Simulation summary

compound & symmetry & case & lab value & functional & remark & result \\
\hline
Ca2SnO4 & Pbam & H substituting for O (5-fold site), 1 in 32 & - & r2SCAN & - & cell length a 5.755 Å; lattice parameter b 9.700 Å; unit-cell edge length c 3.285 Å; average distance from the dopant site to its nearest neighbor 2.011 Å; atomic volume change ΔΩ/Ω$_0$ 0.602 % \\
MgVO$_3$ & No. 63 & ruthenium on the magnesium site, sublattice concentration 1/6 & - & r2SCAN & - & cell length a 5.268 Å; lattice parameter b 9.917 Å; unit-cell edge length c 5.331 Å; avg. dopant–NN distance (5 neighbors) 2.082 Å; atomic volume change ΔΩ/Ω$_0$ 0.447 % \\
WMnAl$_{2}$O$_{8}$ & Cmmm & Ga substituting for Al, sublattice concentration 1/4 & - & r2SCAN & - & cell length a 6.238 Å; lattice parameter b 6.513 Å; unit-cell edge length c 5.756 Å; avg. dopant–NN distance (6 neighbors) 1.965 Å; atomic volume change ΔΩ/Ω$_0$ 1.484 % \\
Fe5Al8 & I-43m & Be substituting for Fe (12-fold site), 1 in 10 & - & r2SCAN & - & cell length a 8.774 Å; avg. dopant–NN distance (12 neighbors) 2.599 Å; atomic volume change ΔΩ/Ω$_0$ 0.226 % \\
ZrNb$_5$N$_6$ & No. 187 & - & - & r2SCAN & - & cell length a 2.999 Å; unit-cell edge length c 16.73 Å \\
cubic perovskite BaNbO3 & Pm-3m & Ta substituting for Nb, 1 in 7 & - & r2SCAN & - & cell length a 4.100 Å; avg. dopant–NN distance (6 neighbors) 2.020 Å; atomic volume change ΔΩ/Ω$_0$ 0.024 % \\
Cr3Fe & R-3m & - & - & PBEsol & - & cell length a 7.967 Å; unit-cell edge length c 2.399 Å; crystallographic density D$_x$ 8.002 g/cc; ⟨d$_{NN}$⟩ 2.399 Å; minimum nearest-neighbour distance 2.399 Å \\
KLiSO4 & P31c & Zn substituting for Li, 1 in 6 & - & HSE06 & - & cell length a 5.181 Å; unit-cell edge length c 8.815 Å; avg. dopant–NN distance (4 neighbors) 2.325 Å; atomic volume change ΔΩ/Ω$_0$ 1.984 % \\
Na2AgTlF6 & R3 & Pb substituting for Tl, 1 in 4 & - & r2SCAN & - & cell length a 5.847 Å; unit-cell edge length c 15.14 Å; avg. dopant–NN distance (6 neighbors) 2.400 Å; atomic volume change ΔΩ/Ω$_0$ 0.015 % \\
Hf$_5$Si$_3$ & No. 193 & vanadium on the silicon site, sublattice concentration 1/12 & - & r2SCAN & - & cell length a 7.868 Å; unit-cell edge length c 5.516 Å; avg. dopant–NN distance (11 neighbors) 2.849 Å; atomic volume change ΔΩ/Ω$_0$ 0.765 % \\
Ba$_2$CuGa$_7$ & No. 35 & aluminum on the gallium site (site 2 of 5), sublattice concentration 1/21 & - & r2SCAN & - & cell length a 6.346 Å; lattice parameter b 6.355 Å; unit-cell edge length c 10.85 Å; avg. dopant–NN distance (5 neighbors) 2.684 Å; atomic volume change ΔΩ/Ω$_0$ 0.258 % \\
Hf$_2$AgS$_4$ & No. 227 & gold on the silver site, 12.5% Au doping & - & r2SCAN & - & cell length a 10.63 Å; avg. dopant–NN distance (4 neighbors) 2.453 Å; atomic volume change ΔΩ/Ω$_0$ -0.136 % \\
chalcopyrite AgAlS$_2$ & No. 122 & copper on the aluminum site, sublattice concentration 1/10 & - & r2SCAN & - & cell length a 5.708 Å; unit-cell edge length c 10.37 Å; avg. dopant–NN distance (4 neighbors) 2.264 Å; atomic volume change ΔΩ/Ω$_0$ -0.568 % \\
RuCoCu2Al5 & Imm2 & - & - & PBEsol & - & cell length a 4.011 Å; lattice parameter b 12.32 Å; unit-cell edge length c 5.632 Å; crystallographic density D$_x$ 5.037 g/cc; ⟨d$_{NN}$⟩ 2.436 Å; minimum nearest-neighbour distance 2.360 Å \\
RuCo$_2$NiAl$_4$ & No. 123 & - & - & PBEsol & - & cell length a 5.727 Å; unit-cell edge length c 2.912 Å; crystallographic density D$_x$ 6.704 g/cc; ⟨d$_{NN}$⟩ 2.490 Å; average nearest-neighbor distance around Ni (CN = 8) 2.487 Å \\
Fe2SSe & P4mm & - & - & rVV10 & doubtful & cell length a 3.661 Å; unit-cell edge length c 5.251 Å \\
MgZn3S2Te2 & Cm & - & - & PBEsol & - & cell length a 7.054 Å; lattice parameter b 4.077 Å; unit-cell edge length c 13.82 Å; crystallographic density D$_x$ 4.579 g/cc; ⟨d$_{NN}$⟩ 2.444 Å; average nearest-neighbor distance around Mg (CN = 4) 2.701 Å \\
In$_6$WO$_{12}$ & No. 148 & - & a = 9.472, c = 8.939 Å (diffraction) & r2SCAN & - & cell length a 9.537 Å; unit-cell edge length c 8.973 Å \\
CuZn$_2$AlS$_4$ & No. 121 & - & - & r2SCAN & - & cell length a 5.342 Å; unit-cell edge length c 10.63 Å \\
As$_2$Te$_3$ & No. 2 & - & - & rVV10 & - & cell length a 4.156 Å; lattice parameter b 4.159 Å; unit-cell edge length c 10.19 Å \\
Ti$_3$TaIn$_2$ & No. 123 & niobium on the tantalum site, sublattice concentration 1/4 & - & r2SCAN & - & cell length a 3.315 Å; unit-cell edge length c 10.12 Å; avg. dopant–NN distance (8 neighbors) 2.771 Å; atomic volume change ΔΩ/Ω$_0$ 0.064 % \\
TiNb$_2$N$_3$ & No. 187 & carbon on the nitrogen site (next to 6 Nb), sublattice concentration 1/12 & - & r2SCAN & - & cell length a 2.946 Å; unit-cell edge length c 8.414 Å; avg. dopant–NN distance (6 neighbors) 2.224 Å; atomic volume change ΔΩ/Ω$_0$ 0.532 % \\
Chevrel-phase SrMo$_6$Se$_8$ & - & - & a = 9.51, c = 12.07 Å (rhombohedral, hexagonal axes) & r2SCAN & - & cell length a 9.655 Å; unit-cell edge length c 12.14 Å \\
Sc6Al2N & Fm-3m & Pb substituting for Al, 1 in 8 & - & r2SCAN & - & cell length a 8.888 Å; avg. dopant–NN distance (12 neighbors) 3.199 Å; atomic volume change ΔΩ/Ω$_0$ 0.771 % \\
ramsdellite TiO$_2$ & - & platinum on the titanium site, sublattice concentration 1/8 & - & HSE06 & - & cell length a 9.486 Å; lattice parameter b 2.967 Å; unit-cell edge length c 4.857 Å; avg. dopant–NN distance (6 neighbors) 1.999 Å; atomic volume change ΔΩ/Ω$_0$ 0.335 % \\
CeIrSn & No. 189 & gold on the iridium site (next to 3 Ce and 6 Sn), sublattice concentration 1/9 & - & PBEsol & - & cell length a 7.420 Å; unit-cell edge length c 4.052 Å; avg. dopant–NN distance (9 neighbors) 2.918 Å; atomic volume change ΔΩ/Ω$_0$ 1.306 % \\
CrPd6Zn & Pmmm & - & - & PBEsol & - & cell length a 3.849 Å; lattice parameter b 3.850 Å; unit-cell edge length c 7.649 Å \\
MnAl & No. 221 & hafnium on the manganese site, sublattice concentration 1/16 & - & r2SCAN & - & cell length a 3.061 Å; avg. dopant–NN distance (8 neighbors) 2.751 Å; atomic volume change ΔΩ/Ω$_0$ 3.026 % \\
InAl$_5$As$_3$Sb$_3$ & No. 156 & silicon on the antimony site (site 3 of 3), sublattice concentration 1/9 & - & r2SCAN & - & cell length a 4.193 Å; unit-cell edge length c 20.90 Å; avg. dopant–NN distance (4 neighbors) 2.428 Å; atomic volume change ΔΩ/Ω$_0$ -1.638 % \\
NiAl$_2$O$_4$ & No. 74 & - & - & r2SCAN & - & cell length a 5.615 Å; lattice parameter b 5.728 Å; unit-cell edge length c 8.056 Å \\
CdZnS$_2$ & No. 25 & - & - & r2SCAN & - & cell length a 3.960 Å; lattice parameter b 12.09 Å; unit-cell edge length c 5.590 Å \\
CdZn$_2$Te$_3$ & No. 36 & arsenic on the tellurium site (next to 1 Cd and 3 Zn), sublattice concentration 1/18 & - & r2SCAN & - & cell length a 13.17 Å; lattice parameter b 7.621 Å; unit-cell edge length c 7.219 Å; avg. dopant–NN distance (4 neighbors) 2.457 Å; atomic volume change ΔΩ/Ω$_0$ -1.486 % \\